an independent-particle absorption spectrum (r²SCAN+rVV10, shifted to HSE06's gap) run on monoclinic LiScCl₄ (space group P2/m) finished: birefringence at 589 nm = 0.100, refractive index at 589 nm = 1.85, calculated height of the onset of absorption above the band gap = 0.12 eV
r²SCAN run on MgAl2S4 (space group Pnma) finished: calculated band gap = 3.53 eV; vs experiment: optical gap 4.33 eV (at 13 K, by optical absorption, on a single crystal)
r²SCAN run on trigonal HfTiCH₂ (space group P3m1), wavelength: 633, thickness: 10 finished: least plasma energy over polarisations = 3.94 eV, reflectance at 633 nm = 52 %, plasmonic quality −ε1/ε2 at 633 nm = 0.07, lightness L* = 75, redness a* = 1, yellowness b* = 9
PBEsol, harmonic run on trigonal Li₂ScCuSb₂ (space group P3m1), element: Sb finished: root-mean-square displacement of Sb along one axis at 298 K by PBEsol = 0.091 Å